| Compound | Symmetry | System | lab value | Theory | Remark | Result |
|---|---|---|---|---|---|---|
| Na3NbO8 | I-42m | +1% biaxial strain in the (001) plane | - | GGA-PBE | - | calculated band gap 2.79 eV |
| HfTi4N5 | I4/m | [100] axis strained uniaxially by -1.6% | - | PET-OMat-S (machine-learned potential) | - | energy relative to the unstrained cell 3.484 meV/atom; uniaxial stress, positive in tension -7.023 GPa |
| Ca3WO6 | R-3 | P = 4 GPa | - | GGA-PBEsol | - | lowest optical phonon at the zone centre (negative if imaginary) 100.1 cm⁻¹; mean electronic relative permittivity 4.072; long-wavelength refractive index (mean over directions) 2.018; birefringence (extraordinary less ordinary index) -0.048 |
| Fe2PtPd | Pmmm | on the lattice of Fe2PtNi | - | GGA-PBE | - | net magnetic moment 1.55 μB/atom |
| Ba2LaTaO6 | Pmm2 | P = 2 GPa | - | mBJ | doubtful | mean electron effective mass 1.41 m_e |
| HfSi7C8 | P3m1 | - | - | GFN1-xTB (tight binding) | - | hole mass (harmonic mean over directions) 1.646 m_e |
| In2SbF | - | isolated sheet | - | HSE | doubtful | ionization energy 4.61 eV |
| SrCaS2 | P4/mmm | - | - | r²SCAN | - | lattice constant a 4.161 Å; lattice constant c 5.882 Å; density 3.127 g/cm³; mean distance to the nearest neighbour 2.941 Å |
| Cu3PSb | P-6m2 | at 10 GPa | - | GGA-PBEsol | - | lattice constant a 3.827 Å; lattice constant c 6.625 Å; density 6.786 g/cm³; mean distance to the nearest neighbour 2.211 Å; shortest distance from P to its first shell of neighbours 2.111 Å; longest distance from P to its first shell of neighbours 2.209 Å |
| Ta3Nb4Ru7 | P4mm | - | - | PET-OMat-S (machine-learned potential) | - | shear modulus (Hill average) 67.05 GPa; Young's modulus (Hill average) 182.6 GPa; elastic constant C11 326.8 GPa; elastic constant C12 146.8 GPa; elastic constant C13 183.0 GPa; elastic constant C33 298.3 GPa |
| ZrNb2MoN4 | P-3m1 | - | - | GGA-PBEsol | - | lattice constant a 2.927 Å; lattice constant c 11.59 Å; density 8.281 g/cm³; mean distance to the nearest neighbour 2.198 Å; shortest distance from Zr to its first shell of neighbours 2.307 Å; longest distance from Zr to its first shell of neighbours 2.307 Å |
| ZrHfO4 | P4/mmm | - | - | GGA-PBEsol | - | formation energy -3.57 eV/atom |
| PbMgSSe | R3m | - | - | DFT-LDA | - | calculated smallest direct gap 2.010 eV |
| Cd3TeS2 | Cmc21 | [100] axis strained uniaxially by +1.2% | - | DFT-LDA | - | energy relative to the unstrained cell 0.584 meV/atom; uniaxial stress, positive in tension 0.573 GPa |
| H12CuPbN2O6 | P-1 | - | - | rev-vdW-DF2 | - | mean electron effective mass 0.80 m_e |
| AgBSi | P63/mmc | - | - | optB86b-vdW | - | calculated band gap 0.00 eV |
| FeCoPt | C2/m | ε_biax = +3% in the (100) plane, all other strains zero | - | GGA-PBEsol | doubtful | energy relative to the unstrained cell 33.33 meV/atom |
| Ti3Mo3C2P4 | P-3m1 | - | - | r²SCAN | - | density of states within about 0.4 eV of the Fermi level 0.397 states/eV per atom |
| half-Heusler YPtBi | - | - | - | DFT-LDA | - | volume 24.0 Å³/atom |
| Sr2ZrRuO6 | P4/mmm | - | - | GGA-PBE | doubtful | formation energy -2.52 eV/atom |
| Ga5P3As2 | R3m | -1.5% (0001) biaxial strain | - | GFN1-xTB (tight binding) | - | volume 22.5 Å³/atom |
| ZrNbC2 | Pmmn | - | - | r²SCAN | - | density 7.145 g/cm³; mean distance to the nearest neighbour 2.265 Å; lattice constant a 3.238 Å; lattice constant b 4.600 Å; lattice constant c 6.496 Å; mean distance from the Nb site to its 6 nearest neighbours 2.270 Å |
| anduoite (RuAs2) | - | - | volume = 16.61 Å³/atom (diffraction) | PET-MAD-S 1.6+D3(BJ) (machine-learned potential) | - | volume 16.6 Å³/atom |
| LaScNb2O8 | I-4 | [001] axis strained uniaxially by -3% | - | mBJ | - | hole mass (harmonic mean over directions) 2.019 m_e |